First-principles data

Ti2Te2P (R-3m), nanosheet, thickness 1 layer by r²SCAN+D3(BJ) -> calculated bandgap energy 0.00 eV [experiment: bulk Ti2Te2P (rhombohedral tetradymite type, R-3m): band gap = 0 eV (metallic, no gap)]
CaMgTaN3 (P2_1/m) by AK13 -> calculated widest band gap in the vicinity of the Fermi level 1.530 eV, calculated energy gap between occupied and unoccupied states 1.530 eV
NaScS2(11-20) (R-3m), film thickness 7.4 Å by HSE06 -> mean nearest-neighbour distance 2.540 Å, z_max − z_min of the slab's atomic positions 5.865 Å, minimum interatomic distance 2.425 Å
CrMn2Al (P4/mmm), Ga incorporated on the Al sublattice, 12.5% Ga-doped by r2SCAN (remark: doubtful) -> density of states within about 0.4 eV of the Fermi energy 0.647 states/eV per atom, DOS spin polarization near EF -33.09 %, total spin magnetic moment of the cell 33.08 Bohr magnetons, maximum local spin moment 3.742 Bohr magnetons
La2Pt3AgGe4 (C222), Sb incorporated on the Ge sublattice (site 3 of 3), 1 in every 12 substituted by HSE06 -> density of states within about 0.4 eV of the Fermi energy 0.326 states/eV per atom
ordered Sn0.25Si0.25Ge0.5 (Amm2), Sb incorporated on the Si sublattice, 1 in every 8 substituted by MACE-MPA-0 (machine-learned potential) -> substitution energy 0.10 eV
ordered AlAs0.125Sb0.875 (P3m1), Cd incorporated on the Al sublattice (site 6 of 8), 1 in every 32 substituted by HSE06 -> calculated energy gap between occupied and unoccupied states 0.000 eV
Ta4AlC3 MAX phase, Au incorporated on the Ta sublattice (6-fold site), 3.12% Au-doped by r2SCAN -> density of states within about 0.4 eV of the Fermi energy 0.280 states/eV per atom
La4Ni3Sb8 (Fmm2), Ga incorporated on the Sb sublattice (site 3 of 3), 1 in every 16 substituted by MACE-MPA-0 (machine-learned potential) -> substitution energy 0.57 eV
Cu3ZnAl2(001) (Imma), film thickness 18.8 Å by r²SCAN+rVV10 (remark: doubtful) -> E_vac − EF 4.83 eV
TaSi2C3 (Cm), Hf substituting for Ta (site 2 of 2), 1 in 6 by MACE-MPA-0 (machine-learned potential) -> substitution energy -0.74 eV
Ti3MoAlCo (Amm2) by PET-OMat-S (machine-learned potential) -> mean atomic volume 15.1 Å³/atom